Calculated properties

Calculations on a Pb-for-Ag substitution (PbAg) (4-fold site) in tetragonal Ag6GeSO8 (space group I41/amd) (1 in every 12 substituted) with HSE yield a computed max. energy gap near EF of 0.923 eV and a computed E_LUMO − E_HOMO of 0.000 eV. Calculations on a Cl-for-Se substitution (ClSe) (site 4 of 5) in trigonal AlGa7Te3Se5 (space group P3m1) (6.67% Cl-doped) with r2SCAN+D3(BJ)-ATM yield a computed max. energy gap near EF of 0.882 eV and a computed E_LUMO − E_HOMO of 0.000 eV. With HSE, we obtain for the neutral Na vacancy (VNa) (site 1 of 2) in rhombohedral MnPbNa2Cl6 (space group R3) (cell size N_atoms = 30) a computed max. energy gap near EF of 2.069 eV, a computed E_LUMO − E_HOMO of 1.275 eV, a total spin moment per cell of 14 Bohr magnetons and a largest local spin magnetic moment μ_spin of 4.627 Bohr magnetons. Calculations on CsGaS3 (space group P21/c) with HSE yield a computed max. energy gap near EF of 3.638 eV and a computed E_LUMO − E_HOMO of 3.638 eV. In the lab, it shows a band gap of 2.78 eV (powder, optical absorption edge).